Computed values

Y6IrO12 in R-3 by r²SCAN50 (remark: doubtful) -> theoretical maximum gap around the Fermi energy 5.701 eV
Ca₃Zn in Cmcm, no. 63 by PBEsol -> lattice parameter a 3.920 Å, b-axis lattice constant 13.44 Å, c lattice constant 9.917 Å
TiRhCoZn in F4̄3m, no. 216, (110) facet, d_slab = 6.2 Å by HSE06 -> theoretical Eg 0.00 eV
YTaO4 in I41md by MGGAC -> theoretical lowest direct bandgap 4.263 eV [experiment: YTaO4 (C2/c): optical gap = 5.0 eV (single crystal, absorption edge from Tauc plots of polarized transmittance)]
NpI₃ in Cmcm, no. 63, two-dimensional (2D) nanosheet, 3 layers thick by r²SCAN+D3(BJ) -> maximum atom-resolved spin moment 3.867 μ_B
La₂Rh₄Ge₃Si in P4̄m2, no. 115, neutral lanthanum vacancy, 30-atom simulation cell by PBEsol -> density of states within about 0.4 eV of the Fermi energy 0.576 states/eV per atom
AgIn in P6/mmm, (10-10) surface, 18.1 Å film by r2SCAN -> average nearest-neighbor distance 2.859 Å, geometric slab thickness excluding atomic radii 15.88 Å, minimum atomic pair distance r_min 2.825 Å
Al₇N₄P₃ in Cm, no. 8, oxygen at the phosphorus position (site 3 of 3), sublattice concentration 1/6 by r2SCAN -> ΔE_sub -3.30 eV